| formula | symmetry | case | experiment | functional | remark | volume [Å³/atom] |
|---|---|---|---|---|---|---|
| Al5 Ni1 | P4/mmm, no. 123 | - | - | r2SCAN | - | 14.5 |
| Nb1 Rb3 Se1 Te3 | R3m, no. 160 | -1.2% isotropic strain within the (0001) plane | - | PBEsol | - | 39.4 |
| Hg1 S1 Te3 Zn3 | R3m, no. 160 | - | - | r2SCAN | - | 27.8 |
| As1 Ga1 | P4₂/mnm, no. 136 | - | As1 Ga1 (F-43m): volume = 22.59 Å³/atom (diffraction) | AM05 | - | 24.1 |
| Al2 C2 Sr1 | P3̄m1, no. 164 | - | - | r2SCAN | - | 14.1 |
| As2 Sr3 | P3̄m1, no. 164 | - | - | WC | doubtful: it relaxed to a cell whose proportions differ from the given one's by over 8% | 32.5 |
| CaNi2Ga | P63/mmc | - | - | LDA | - | 16.7 |
| C1 Nb1 | Pm3̄m, no. 221 | - | C1 Nb1 (Fm-3m): volume = 11.16 Å³/atom (diffraction) | LDA | - | 13.4 |
| Zr2MgIn | Cmmm | - | - | LDA | - | 20.7 |
| Rb2AuH5 | I4mm | - | - | r2SCAN | - | 19.8 |
| MgZnO2 | P-3m1 | at 5 GPa | - | vdW-DF-cx | - | 9.4 |
| scheelite-type PbMoO₄ | - | under 6 GPa | PbMoO4 (I41/a) at ambient pressure: volume = 14.90 Å³/atom (diffraction) | B3LYP | - | 14.6 |
| Ba3 S6 Y2 | I4/mmm, no. 139 | - | - | vdW-DF2 | - | 32.4 |
| Fe1 Li3 Nb3 Os2 Sn3 | Imm2, no. 44 | - | - | r2SCAN | - | 15.4 |
| Pb3 Se1 Sn2 Te4 | R3̄m, no. 166 | - | - | r2SCAN | - | 32.7 |
| C5 Nb1 Si2 Ta2 | P3m1, no. 156 | - | - | PET-MAD-S 1.6 (machine-learned potential) | - | 12.6 |
| In1 O4 Rb2 Tl1 | P2/m, no. 10 | +1% isotropic strain within the (010) plane | - | r2SCAN | - | 16.4 |
| As1 B5 Bi2 P2 | C2, no. 5 | under 20 GPa | - | LDA | - | 12.9 |
| Al1 Nb1 O4 | I4̄m2, no. 119 | I4̄m2 symmetry prior to optimization | - | r2SCAN | - | 11.4 |
| Al1 Au1 La1 | Imm2, no. 44 | - | - | PET-OMat-S (machine-learned potential) | - | 23.8 |
| Ni1 Ti2 V3 | R3̄m, no. 166 | - | - | TM | - | 14.1 |
| NaS | P-6m2 | - | NaS (R-3m): volume = 26.23 Å³/atom (diffraction) | HSE06 | - | 22.8 |
| Al1 Ga2 Sb3 | Cmc2₁, no. 36 | - | - | PBEsol | - | 28.7 |
| Al1 Au2 Ga1 Zr2 | P6̄m2, no. 187 | - | - | PBEsol | - | 17.8 |